Simulation summary

Ga2SiSe (I-42d) was studied in DD-RSH-CAM, where its calculated band gap equals 1.79 eV. LiCaN (P42/mmc) was studied in evGW0@r2SCAN, where its calculated band gap equals 2.19 eV. Within HISS, Zr₂Mg₃ (R3̄m, rhombohedral) ((0001) in-plane biaxial strain of +3%) is found to have a calculated band gap of 0.00 eV. Within WC, Sc₆Y₂C (Fm3̄m, cubic) (lattice fixed to that of Y₂Sc₆O) is found to have a calculated band gap of 0.00 eV. Within DFT (PBEsol), AuAg₂Pd₆Mg₃ (C2/m, monoclinic) ((001) in-plane biaxial strain of -0.8%) is found to have a calculated band gap of 0.00 eV. TlNa₂Cl₃ (Immm, orthorhombic) was studied in r2SCAN meta-GGA, where its calculated band gap equals 3.63 eV. Ga₅Sb₃Se₃ (Pmm2, orthorhombic) was studied in r2SCAN meta-GGA, where its calculated band gap equals 0.44 eV. Within DFT (PBEsol), ZrSnSi₂O₇ (C2, monoclinic) is found to have a calculated band gap of 3.13 eV. bulk Janus 3R-MoSSe was studied in PBEsol+DMFT, where its calculated band gap equals 0.80 eV. Experimentally, MoSSe (P3m1) has an optical gap of 1.68 eV (film, 1 layer, photoluminescence). Within HSE06 hybrid DFT, PtNiCo₂La₂As₄ (C222, orthorhombic) is found to have a calculated band gap of 0.00 eV. Within HSE06 hybrid DFT, TlInCd2F4Cl2 (I4mm) (at 4 GPa) is found to have a calculated band gap of 2.57 eV. Within HLE17, Hf2S3Se (Pm) is found to have a calculated band gap of 1.19 eV. Within DD-RSH-CAM, Zn₂MgSrH₈ (Cmmm, orthorhombic) is found to have a calculated band gap of 2.19 eV. AgAlSTe (I212121) was studied in HISS, where its calculated band gap equals 2.32 eV. Within OFR2, Mo₂TaSi₆ (C222, orthorhombic) is found to have a calculated band gap of 0.00 eV. GaS (R-3m) (-1.5% uniaxial strain along [0001], other dimensions held) was studied in evGW@r2SCAN, where its calculated band gap equals 2.74 eV. In experiments on GaS (3-layer polytype, R-3m), the band gap is 2.55 eV (film, room-temperature photoluminescence). Within HSE06 hybrid DFT, HfV3CN3 (Amm2) is found to have a calculated band gap of 0.00 eV. AuTiZr₂ (P4/mmm, tetragonal) ((100) in-plane biaxial strain of -1.6%) was studied in optB86b-vdW, where its calculated band gap equals 0.00 eV. AlAgMg₂Se₄ (I4̄2m, tetragonal) ((001) in-plane biaxial strain of +0.8%) was studied in HISS, where its calculated band gap equals 3.30 eV. Within r2SCAN meta-GGA, MoMgO₄ (Cmcm, orthorhombic) is found to have a calculated band gap of 4.28 eV. When MoMgO4 (C2/m) is measured, the band gap is 4.97 eV (single crystal, optical absorption edge). Within HSE06 hybrid DFT, MnIrCoGe (F-43m) (at 12 GPa) is found to have a calculated band gap of 0.00 eV. KIF2 (P63/mmc) (+3% biaxial strain in the (10-10) plane, other dimensions held) was studied in HSEsol, where its calculated band gap equals 2.93 eV. Ca₃BaO₄ (Cmmm, orthorhombic) (lattice fixed to that of BaSr₃O₄) was studied in DD-r2SCANH, where its calculated band gap equals 5.48 eV. TiAg (P-6m2) (3 + 3 superlattice) was studied in DFT (PBEsol), where its calculated band gap equals 0.00 eV.